1. Y4ZrN5 (I4/mmm, tetragonal): r2SCAN V/N 14.0 Å³ per atom
2. Zr2CoAl8 (100) surface (P4/mmm, tetragonal), spin-paired calculation: r2SCAN surface energy σ 1.69 J m-2
3. TaSb2 (C2/m): PBEsol electron-phonon resistivity at 300 K along the direction of highest conductivity 39.34 uOhm cm, resistivity anisotropy ρ_max/ρ_min 1.54, electron-phonon resistivity at 77 K in the Ziman approximation 7.70 uOhm cm, relative temperature coefficient of the electron-phonon resistivity, d(ln ρ)/dT, at 300 K 0.355 % per K, Drude transport lifetime τtr at T = 300 K 44.3 fs, Drude plasma frequency ωp from PBEsol 1.57 eV
4. Mg2CdTeSe2 (Cmc21, orthorhombic): strained cells' levels (r2SCAN, without spin-orbit coupling) electron DP constant 3.6 eV
5. Cu4HfSe4 (I-42m, tetragonal): r2SCAN shear elastic modulus 31 GPa, tensile modulus 81 GPa
6. BaLa4Cu4FeO13 (P4/m, tetragonal): Boltzmann equation in r2SCAN wave-like tunneling fraction of the lattice thermal conductivity at 300 K from the Boltzmann transport equation with r2SCAN 20.78 %, r2SCAN Boltzmann-equation mean phonon linewidth relative to frequency at 300 K 3.66 %
7. CaPbTi2O6 (Pmc21, orthorhombic): PBEsol bulk modulus B0 138 GPa
8. Ca3Fe3SbSi2O14 (P321): r2SCAN+rVV10 quadrupole coupling eQV_zz of ¹²¹Sb 1.61 mm/s
9. Mg2HgCdSe4 (I-4, tetragonal): r2SCAN+rVV10 magnetic moment 0.00 μB/atom
10. CoAl2 (100) surface (Fd-3m, cubic), spin-paired calculation: r2SCAN electron work function 4.40 eV
11. Hf6FeGa2 (P-62m): r2SCAN, from the optical spectrum plasma frequency of the conduction electrons 3.22 eV
12. Sc5SiS4 (001) surface (I4/m, tetragonal): r2SCAN electron work function 3.06 eV
13. Y2Rh3In5 (Cmc21): isotropic Eliashberg theory in r2SCAN Tc (iso. Eliashberg, r2SCAN, incl. any SOC correction) 0.8 K
14. BeZnSi2P4 (I-42m, tetragonal): evGW0 from r2SCAN smallest direct gap from eigenvalue self-consistent GW0 1.83 eV
15. Ca2ZrN2 (P-3m1, trigonal): r2SCAN room-temperature resistivity 15.7 uOhm cm
16. CaAl2O4 (P21/m): r2SCAN+rVV10 V/N 10.2 Å³ per atom; vs lab value: CaAl2O4 (P21/c): volume 12.76 Å³/atom (diffraction)
17. YAlO3 (Pnma), temperature: 300: HSE06 c-axis κl at T = 300 K obtained by solving the BTE at the HSE06 level 11.40 W m⁻¹ K⁻¹; vs lab value: thermal conductivity 11 W/(m K) (orthorhombic, single crystal, 300 K, undoped)
18. Cu2NiO2 (C2/c, monoclinic): Boltzmann equation in r2SCAN+U r2SCAN+U coherence fraction κC/(κP + κC) at 300 K 3.83 %, mean relative phonon linewidth at 300 K (r2SCAN+U) 1.7 %
19. MnPdF6 (R-3): HSE06 calculated band-gap energy 3.03 eV
20. CoPbGe (F-43m, cubic): r2SCAN mass density 10.01 g/cm³, energy relative to competing phases 413 meV atom⁻¹, cohesive energy of the solid 3.46 eV per atom, total DOS at the Fermi energy 0.60 per eV per atom
21. beta-chromium orthophosphate (Cmcm, orthorhombic), temperature: 300, mass of: Cr, mass: 69.7: Boltzmann equation in the hybrid HSE06, with Cr's mass set to 69.7 (remark: without scattering by spins) average lattice thermal conductivity at 300 K from the Boltzmann transport equation (HSE06, mass of one element changed) 28.50 W m⁻¹ K⁻¹, largest principal value of the HSE06 BTE lattice thermal conductivity tensor at 300 K after mass substitution on one element 34.17 W m⁻¹ K⁻¹, smallest eigenvalue of κ_lat (HSE06, phonon BTE, T = 300 K, one element's mass altered) 24.78 W m⁻¹ K⁻¹, lattice thermal conductivity anisotropy ratio κ_max/κ_min at 300 K (BTE, HSE06, one element's mass changed) 1.38, isotopically pure κ_lat at 300 K (orientational average, phonon BTE, HSE06, mass substitution on one element) 28.73 W m⁻¹ K⁻¹, a-axis phonon thermal conductivity κph at T = 300 K from HSE06 Boltzmann transport with one element's mass artificially changed 34.17 W m⁻¹ K⁻¹
22. KNa2ErI6 (C2): r2SCAN+rVV10 lowest zone-center optical phonon frequency 25 1/cm, frequency of the highest optical mode at the Γ point (LO–TO splitting included) 170 1/cm, average polar-mode frequency ⟨ω⟩ 76 1/cm
23. Ag2CdSiTeSe3 (Cm, monoclinic): r2SCANh (remark: without LO-TO splitting) highest-frequency Γ mode without LO–TO splitting 409 1/cm
24. Al3CrO6 (R3, rhombohedral): HSE06, on the structure from r2SCAN high-frequency dielectric constant 3.54